Calculated properties

Compound; Space group; System; Functional; Remark; Result; experimental value
tetragonal gallium aluminum phosphide (GaAlP2); P-4m2; -; PET-OMAD-S (machine-learned potential); -; "elastic constant C44 56.60 GPa; Poisson's ratio (Hill average) 0.271; Vickers hardness (empirical estimate) 6.574 GPa; longitudinal speed of sound in a polycrystal 6.531 km/s; transverse speed of sound in a polycrystal 3.662 km/s; elastic Debye temperature 444.9 K"; -
Nb2SC MAX phase; -; -; AM05; -; density of states within about 0.2 eV of the Fermi level 0.414 states/eV per atom; -
tetragonal Ge3Si; P-4m2; uniaxial ε_[001] = +4.5%, ε⊥ = 0; PBE; -; "energy relative to the unstrained cell 16.32 meV/atom; uniaxial stress, positive in tension 4.852 GPa"; -
antifluorite Li2S; -; +2.4% equibiaxial strain in (111); PBEsol; -; "lattice constant a 5.727 Å; density 1.626 g/cm³; mean distance to the nearest neighbour 2.437 Å; shortest distance from S to its first shell of neighbours 2.437 Å; longest distance from S to its first shell of neighbours 2.494 Å; strain normal to the (111) plane -1.024 %"; "unstrained Li2S (cubic, Fm-3m): density 1.64 g/cm³ (298 K); unstrained Li2S (fluorite, Fm-3m): a = 5.71 Å (X-ray diffraction)"
bcc Rb; -; -; PBEsol; -; "density of states within about 0.2 eV of the Fermi level 0.892 states/eV per atom; mean Fermi velocity 7.289 10⁵ m/s; Drude plasma energy (mean over directions) 3.814 eV; resistivity times mean free path, ρλ (mean over directions) 24.71 10⁻¹⁶ Ω m²"; plasma energy 3.65 eV (from optical plasma edge, core polarisation neglected)
tetragonal In; I4/mmm; +1.5% equibiaxial strain in (110); r2SCAN; doubtful; energy relative to the unstrained cell -0.558 meV/atom; -
3C-SiC; F-43m; -0.5% equibiaxial strain in (001); r2SCAN; -; mean electron effective mass 0.29 m_e; unstrained SiC (zincblende, F-43m): electron mass 0.31 m_e
TaNbMo2; Fm-3m; -; PET-MAD-S 1.6 (machine-learned potential); without LO-TO splitting; highest zone-center phonon frequency 204 cm-1; -
trigonal magnesium zinc oxide (MgZnO2); P3m1; -; PBEsol; without LO-TO splitting; highest zone-center phonon frequency 536 cm-1; -
PtCu3; P-6m2; -; PBEsol; -; calculated band gap 0.00 eV; PtCu3 (disordered fcc (A1), Fm-3m): band gap 0 eV (metallic, no gap)
trigonal Ti-Cu-Al compound Ti2CuAl; P3m1; -; EAM (force field); -; volume 16.3 Å³/atom; -
orthorhombic GeSi3; Fmm2; uniaxially strained by +2% along [100]; GFN1-xTB (tight binding); -; volume 23.9 Å³/atom; -
chalcopyrite-type LiPN2; -; pressure: 10 GPa; PET-OMat-S (machine-learned potential); -; "mean lattice thermal conductivity at 300 K 58.26 W/(m K); lattice thermal conductivity across the c axis at 300 K 56.24 W/(m K); lattice thermal conductivity along the c axis at 300 K 62.29 W/(m K); mean lattice thermal conductivity at 300 K with a single isotope of each element 61.38 W/(m K)"; -
trigonal ZnSiN2; P3m1; -1% equibiaxial strain in (10-10); PBEsol on HSE06 bands + spin-orbit coupling; -; "electron mobility at 300 K (mean over directions) 437.0 cm²/(V s); electron mobility at 300 K (in the strained plane, on average) 415.4 cm²/(V s); electron mobility at 300 K (normal to the strained plane) 480.3 cm²/(V s); hole mobility at 300 K (mean over directions) 40.73 cm²/(V s); hole mobility at 300 K (in the strained plane, on average) 46.34 cm²/(V s); hole mobility at 300 K (normal to the strained plane) 29.52 cm²/(V s)"; -
Ir3Si; Pm-3m; -; MACE-MPA-0 (machine-learned potential); without LO-TO splitting; highest zone-center phonon frequency 160 cm-1; -
face-centered cubic La; -; -2% equibiaxial strain in (001); PBEsol; -; "density of states within about 0.2 eV of the Fermi level 1.732 states/eV per atom; mean Fermi velocity 4.841 10⁵ m/s; Drude plasma energy (mean over directions) 6.316 eV; Drude plasma energy (in the basal plane) 6.308 eV; Drude plasma energy (along c) 6.333 eV; resistivity times mean free path, ρλ (mean over directions) 6.659 10⁻¹⁶ Ω m²"; -
trigonal HfSiC2; P3m1; -; PBEsol; -; "lowest optical phonon at the zone centre (negative if imaginary) 160.9 cm⁻¹; mean electronic relative permittivity 11.84; long-wavelength refractive index (mean over directions) 3.442"; -
hexagonal indium copper antimonide (InCu2Sb); P-6m2; -; r2SCAN; -; "resistivity from phonons at 300 K (in the basal plane) 6.965 μΩ cm; resistivity from phonons at 300 K (along c) 10.95 μΩ cm; electron-phonon coupling constant λ 0.319; electrons' mean free path at 300 K 15.80 nm"; -
trigonal Ti-Al compound TiAl; P-3m1; -; PBEsol; -; volume 16.4 Å³/atom; -
cubic Mg-Rh-Au compound Mg4Rh3Au; Im-3m; -; LDA; -; volume 14.7 Å³/atom; -
rhombohedral hafnium tantalum carbide (HfTaC); R3m; -; PET-OMAD-S (machine-learned potential); -; "elastic constant C44 16.35 GPa; Poisson's ratio (Hill average) 0.394; longitudinal speed of sound in a polycrystal 3.963 km/s; transverse speed of sound in a polycrystal 1.656 km/s; elastic Debye temperature 227.2 K"; -
CdZn2SeTe2; I-4m2; -; LDA; -; volume 26.7 Å³/atom; -
cubic Nb-Fe-Al compound NbFe2Al; Fm-3m; constrained to the NbRu2Al lattice; PBEsol; -; net magnetic moment 0.00 μB/atom; -
zinc oxide (ZnO); -; uniaxially strained by +2.25% along [0001]; WC; -; lowest optical phonon at the zone centre (negative if imaginary) 105.2 cm⁻¹; -
indium phosphide (InP); -; uniaxially strained by +1.5% along [001]; CHGNet 0.3.0 (machine-learned potential); -; "energy relative to the unstrained cell 0.563 meV/atom; uniaxial stress, positive in tension 0.491 GPa"; -
rhombohedral rubidium lanthanum oxide (RbLaO2); R-3m; -; PBEsol; -; volume 19.3 Å³/atom; volume 19.82 Å³/atom (diffraction)
2H-SnS2; P-3m1; +1% equibiaxial strain in (0001); LDA; -; mean electron effective mass 0.36 m_e; -
trigonal Rh-Cu compound RhCu; P3m1; constrained to the AlCu lattice; PBEsol; -; "mean distance to the nearest neighbour 2.574 Å; mean distance from the Rh site to its 12 nearest neighbours 2.690 Å"; -
aluminum nitride (AlN); -; pressure: 6 GPa; GW (G0W0 from PBEsol); -; calculated band gap 6.05 eV; AlN (P63mc) at ambient pressure: band gap 6.28 eV
B11 TiAg; P4/nmm; +3% (001) biaxial strain, out-of-plane dimension fixed; r2SCAN; -; "resistivity times mean free path, ρλ (along c) 29.39 10⁻¹⁶ Ω m²; mean in-plane stress, positive in tension 6.544 GPa"; -
YGaN2; P-4m2; -; optB88-vdW; -; "hole mass (harmonic mean over directions) 1.514 m_e; shear modulus (Hill average) 32.99 GPa; Young's modulus (Hill average) 91.10 GPa; elastic constant C11 209.2 GPa; elastic constant C12 63.48 GPa"; -
rock-salt BaS; -; -; PBEsol; without LO-TO splitting; highest zone-center phonon frequency 147 cm-1; highest zone-centre phonon 150 cm⁻¹ (infrared reflection TO mode)